DFT results

optB86b-vdW run on Ti3N3ICl2 (Pmmm, #47) finished: ΔHf = -1.50 eV per atom
DFT-r2SCAN run on rubidium metaborate (Fd-3m, #227) finished: ΔHf = -2.13 eV per atom; vs lab value: RbBO2 (R-3c): formation enthalpy = -971 kJ/mol, or -2.516 eV/atom (298 K)
r2SCAN+D4 run on 2H-MoSe2 (P63/mmc) finished: ΔHf = -0.73 eV per atom; vs lab value: formation enthalpy = -0.8091 eV/atom (powder, 298.15 K, fluorine-combustion calorimetry)
DFT-r2SCAN run on wurtzite lithium bromide finished: ΔHf = -1.74 eV per atom; vs lab value: LiBr (NaCl type, Fm-3m): formation enthalpy = -83.9 kcal/mol, or -1.82 eV/atom (298 K)
DFT-r2SCAN run on Li6Sb (R-3m, #166) finished: ΔHf = -0.40 eV per atom
DFT-r2SCAN run on GaZnON (Pmc2_1, #26) finished: ΔHf = -1.08 eV per atom
DFT-r2SCAN run on Na2WS4 (I-42m) finished: ΔHf = -0.96 eV per atom
optB86b-vdW run on MoOBr2 (C2/m) finished: ΔHf = -1.16 eV per atom
DFT-r2SCAN run on ZnPtSc (Cmcm, #63) finished: ΔHf = -1.01 eV per atom
r2SCAN+rVV10 run on Cs2B4O7 (P-1, #2) finished: ΔHf = -2.57 eV per atom
DFT-r2SCAN run on Ca4AsCl5 (R-3m, #166) finished: ΔHf = -2.44 eV per atom
DFT-r2SCAN run on Sn3Nb2Zr3B (P6_3/mcm, #193) finished: ΔHf = -0.65 eV per atom